[r2SCAN+rVV10] CuC5N3H4S in P21, at 2 GPa: volume per atom = 10 Å³/atom; vs lab value: CuC5N3H4S (P21) at ambient pressure: volume 12.08 Å³/atom (293 K, diffraction)
[GFN1-xTB (tight binding)] ordered Ga0.75Al0.25P0.75As0.25 in #8, biaxial ε∥ = +2.4%, (001) plane: volume per atom = 23 Å³/atom
[LDA] Mg2TiO4 in P4122: volume per atom = 10 Å³/atom
[MACE-MPA-0 (machine-learned potential)] ordered Ca0.5Sr0.5HfO3 in #123, 10 GPa: volume per atom = 13 Å³/atom
[SevenNet-l3i5 (machine-learned potential)] BiGaO2Te in #107: volume per atom = 18 Å³/atom
[PBE+D3(BJ)] PbCdSSe in P3m1: volume per atom = 29 Å³/atom
[MACE-MPA-0 (machine-learned potential)] tetragonal zirconium dioxide, +1.2% axial strain in the [001] direction: volume per atom = 12 Å³/atom; vs lab value: unstrained ZrO2 (P42/nmc): volume 11.13 Å³/atom (diffraction)
[PBEsol] CsSnClI2 in #123: volume per atom = 42 Å³/atom
[SevenNet-l3i5 (machine-learned potential)] TaW6 in #69: volume per atom = 16 Å³/atom
[PBEsol] rock-salt tin monoselenide, biaxial ε∥ = -2%, (001) plane: volume per atom = 25 Å³/atom; vs lab value: unstrained SnSe (Fm-3m): volume 27.27 Å³/atom (diffraction)
[MACE-MPA-0+D3(BJ) (machine-learned potential)] ordered Ge0.25Si0.75O2 in #150, biaxial ε∥ = -2%, (0001) plane: volume per atom = 16 Å³/atom
[PBEsol] InAl6Sb5As2 in #44: volume per atom = 28 Å³/atom
[PBE] TaNbP2 in Imm2, +2% biaxial strain in the (001) plane: volume per atom = 16 Å³/atom
[PBEsol] β-silicon nitride in #176, 20 GPa: volume per atom = 10 Å³/atom; vs lab value: Si3N4 (P63/m) at ambient pressure: volume 10.40 Å³/atom (295 K, diffraction)
[PBE] Mg2SiCO6 in #155: volume per atom = 10 Å³/atom
[PBE+D3(BJ)] chalcopyrite copper gallium diselenide, +0.5% axial strain in the [001] direction: volume per atom = 22 Å³/atom; vs lab value: unstrained CuGaSe2 (I-42d): volume 21.76 Å³/atom (293 K, diffraction)